Calculated properties

PdCd (P4/mmm, tetragonal) was studied in BEEF-vdW, where its net magnetic moment equals 0.0 μB/atom. ErCdGa (P-62m, hexagonal) was studied in r2SCAN, where its density equals 9.06 g/cm³, its energy above competing phases equals -37 meV/atom and its states at Fermi level equals 0.12 per eV per atom. Within r2SCAN, Eu₂O₃ (R-3c, rhombohedral) is found to have a density of 7.53 g/cm³, an energy above competing phases of 78 meV/atom and a cohesive energy of 5.64 eV/atom. As measured, Eu2O3 (cubic, Ia-3) has a density of 7.3 g/cm³ (theoretical density). As measured, Eu2O3 (monoclinic, C2/m) has a cohesive energy of 5.69 eV per atom (atomization enthalpy at 298 K, thermochemical cycle). RbB₂F₇ (C2, monoclinic) was studied in the Bethe-Salpeter equation (on r2SCAN's bands), where its binding energy of the lowest singlet exciton by the Bethe-Salpeter equation equals 2.217 eV, its height of the first bright exciton above the lowest singlet equals 209 meV, its total oscillator strength of the first bright exciton equals 0.13 per nm³, its best-polarised oscillator strength of the first bright exciton equals 0.4 per nm³ and its height of the lowest singlet exciton above the lowest triplet equals 141.0 meV. Within r2SCAN, VMoC₂ (R-3m, rhombohedral) is found to have a formation energy of -0.2 eV/atom. SbOF (Pnma, orthorhombic) was studied in PBE, where its calculated band gap equals 3.7 eV. Within r2SCAN, CsLaCu₂S₄ (Pc, monoclinic) is found to have a density of 4.72 g/cm³, an energy above competing phases of 105 meV/atom and a cohesive energy of 4.17 eV/atom. Within a learned potential, harmonic, on a structure that the potential relaxed and DFT didn't, Nd(OH)₃·2H₂O (Pnma, orthorhombic) is found to have a lowest optical phonon at Γ (negative if imaginary) by a learned potential of 6 cm⁻¹, a highest phonon at Γ without the LO shift by a learned potential of 3810 cm⁻¹, a lowest phonon among the waves that double the cell (negative if imaginary) by a learned potential of 4 cm⁻¹, a most imaginary phonon (negative, or 0 if there is none) by a learned potential of 0 cm⁻¹, a top of the phonon spectrum by a learned potential of 3810 cm⁻¹ and a mean phonon frequency by a learned potential of 1050 cm⁻¹. Within r2SCAN+rVV10, ordered K₀.₅Na₀.₅FeSe₂ (I-4, tetragonal) is found to have a volume of 27 Å³/atom. Nb3RuOs2Ge3 (Ima2) was studied in r2SCAN, where its net magnetic moment equals 0.0 μB/atom. Li₂SiAs₂ (Pna2₁, orthorhombic) was studied in r2SCAN, where its formation energy equals -0.5 eV/atom. Within r2SCAN+rVV10, BaGe₂S₅ (C2, monoclinic) is found to have a volume of 25 Å³/atom. In the lab, BaGe2S5 (Fd-3m) shows a volume of 25.84 Å³/atom (diffraction).